PbSi5C4Ge2 [Pmm2]
functional: DFT (PBE)
cell volume per atom: 15.0 Å^3/atom

HfZrS2Se2, sheet, -1% biaxial strain in its plane
functional: DFT (PBE)
avg. NN distance r_NN: 2.603 angstrom
separation of the outermost nuclei along the surface normal: 3.279 angstrom
distance from hafnium to the closest atom in its first coordination shell: 2.560 angstrom
maximum distance from Hf to its first-shell neighbors: 2.684 angstrom

ordered TiTe1.5S0.5, 2D sheet, ε_biax = -1.5% in plane
functional: PET-OMat-S (machine-learned potential)
total energy per atom referenced to zero strain: 3.803 meV/atom
mean in-plane stress (σ_xx + σ_yy)/2 (negative in compression): -1.076 N/m

rhombohedral double perovskite Ba2BiO6Ta, +2.4% biaxial (10-10) strain at constant perpendicular cell length
functional: HSE06@PBE
remark: doubtful: the cells may differ in a second way, such as a distortion that only some of them made, so their differences needn't come from the stated change
calculated minimum direct band gap: 3.735 eV
measured: Ba2BiO6Ta (R-3): band gap 3.2 eV (film, 40 nm, optical absorption)